MnBaO3 (R3m) (biaxially strained by +3% in the (0001) plane) was studied in PET-OMat-S (machine-learned potential), where its volume equals 14 Å³/atom. Experimentally, unstrained MnBaO3 (P63/mmc) has a volume of 13.03 Å³/atom (diffraction). Within MACE-MPA-0 (machine-learned potential), NbTi3O8 (P2/m) is found to have a volume of 11 Å³/atom. Si2CGe (P3m1) was studied in WC, where its DOS within ~0.2 eV of EF equals 0.222 states/eV per atom and its average Fermi velocity equals 4.906 10⁵ m/s. rutile ZnF2 (P42/mnm) (under uniaxial strain of +1.6% in the [100] direction) was studied in HSE06@PBE, where its calculated Eg equals 6.1 eV. In experiments on unstrained ZnF2 (P42/mnm), the band gap is 7.0 eV. Within PBE, CoNiO2 (P2/m) (+0.8% biaxial strain in the (100) plane) is found to have a volume of 9 Å³/atom. Within rev-vdW-DF2, InN (P63/mmc) is found to have a G_Hill of 34.22 GPa, a Young's modulus E in the Hill approximation of 95.42 GPa, an energy relative to wurtzite of 344.5 meV per atom and a Poisson's ratio νH in the Hill approximation of 0.394. Within PBE, GaB2P3 (Cmc21) (under biaxial strain of +2.4% in the (100) plane, other dimensions fixed) is found to have a strain energy Es of 16.15 meV per atom and a mean in-plane stress σ∥ (positive = tensile) of 7.171 GPa. Cu6MoTi (Pmm2) was studied in rSCAN, where its DOS within ~0.2 eV of EF equals 0.389 states/eV per atom.